Calculated properties

Formula, Symmetry, Case, Method, Remark, Result, observed
NiCo5Pd2, P3m1, -1.5% biaxial strain in the (0001) plane, PBE, -, total magnetic moment per atom 1.15 Bohr magnetons per atom, -
Cd3MgSn2O8, No. 6, +1% biaxial strain in the (100) plane, PBEsol, -, longest Cd bond length in the first coordination shell 2.566 Å; strain perpendicular to the (100) plane -0.805 %, -
MnFePtPd, No. 47, -, TPSS, not the ground state, electronic DOS in a window of about ±0.2 eV centered on the Fermi energy 1.029 states/eV per atom; Fermi-surface average of vF 3.210 10⁵ m/s; DOS spin polarization near EF -51.48 %; largest local magnetic moment (spin contribution) 3.603 μ_B, -
W3MoSe8, No. 25, -, GFN1-xTB (tight binding), -, mean atomic volume 19.0 A^3/atom, -
ilmenite-type ZnSnO3, R-3, -, PBEsol, -, length of lattice vector a 5.315 Å; cell length c 14.04 Å; density ρ 6.731 g/cm³; mean nearest-neighbour (NN) spacing 2.033 Å, "a = 5.284, c = 14.091 Å (ilmenite, powder X-ray diffraction)"
CaGeF4, No. 129, -, HSE06@PBE, -, theoretical Eg^dir 5.426 eV, -
zinc-blende aluminum nitride, -, "+1.6% biaxial strain in the (001) plane, other dimensions held", PBE, -, static relative permittivity 9.0, "AlN (F-43m): static permittivity 8.07 (film, from the ellipsometric dielectric function)"
SnSi3C2Ge2, No. 156, -, rev-vdW-DF2, -, mean atomic volume 16.1 A^3/atom, -
rock-salt sodium chloride, -, -, PBEsol, -, mean atomic volume 21.9 A^3/atom, volume 22.43 Å³/atom (diffraction)
CoB2SnO6, R-3, -, PBE+U, -, largest local magnetic moment (spin contribution) 2.760 μ_B, -
Cs4PdNiAs4, No. 12, -, PET-OMat-S (machine-learned potential), -, bulk modulus 15 GPa, -
Ba4HfSnZr2O12, P4/mmm, -, MACE-MPA-0 (machine-learned potential), -, formation energy per atom -3.16 eV/atom, -